Simulation summary

* K2SiO3 (P2_1/c, monoclinic): revTPSS volume 17.2 Å³ per atom; vs measured: volume = 16.80 Å³/atom (diffraction)
* CsCl-type TiRu: HSEsol formation energy -1.00 eV per atom; vs measured: formation enthalpy = -154 kJ/mol (by calorimetry)
* cubic BaSnO3: HSEsol calculated band gap 2.85 eV; vs measured: band gap = 3.1 eV (perovskite)
* spinel ZnCr2Se4: SCAN magnetic moment 0.86 μB per atom; vs measured: saturation moment per atom = 0.8571 μB (spinel, 2 K, magnetisation)